First-principles data

Task: estimate the r²SCAN result for Hf₂Pt₃ [I4/mmm, tetragonal].
Answer: formation energy from the elements -1.2 eV per atom

Q: What does vdW-DF-cx give for Cu₃Th [Cmcm, orthorhombic]?
A: The formation energy from the elements is -0.2 eV per atom.

Q: What does r²SCAN+rVV10 give for K3Cu8Te2S4 [C2/m]?
A: The formation energy from the elements is -0.6 eV per atom.

Task: estimate the r²SCAN+rVV10 result for BiLa₂N [P4/nmm, tetragonal].
Answer: formation energy from the elements -1.5 eV per atom

Task: estimate the r²SCAN+rVV10 result for BiCe₃Te₂ [P3̄m1, trigonal].
Answer: formation energy from the elements -1.5 eV per atom

Task: estimate the HSE result for AsMgPSn [I2₁2₁2₁, orthorhombic].
Answer: formation energy from the elements -0.4 eV per atom

Q: What does r²SCAN give for O₆Sn₂Zr [P4₂/mnm, tetragonal]?
A: The formation energy from the elements is -2.4 eV per atom.

Q: What does r²SCANh give for AgIn3As2Te2 [P-4m2]?
A: The formation energy from the elements is -0.4 eV per atom.

Task: estimate the r²SCAN result for LaMn₂Si₂ [I4/mmm, tetragonal].
Answer: formation energy from the elements -0.6 eV per atom

Task: estimate the optB86b-vdW result for SnF4 [I4/mmm].
Answer: formation energy from the elements -2.5 eV per atom
Measurements on it find a formation enthalpy of -1171 kJ/mol.

Task: estimate the GGA-PBEsol result for BiHgSb [Cm, monoclinic].
Answer: formation energy from the elements 0.0 eV per atom

Q: What does r²SCAN give for Ca4Pd5PtP6 [Immm]?
A: The formation energy from the elements is -1.0 eV per atom.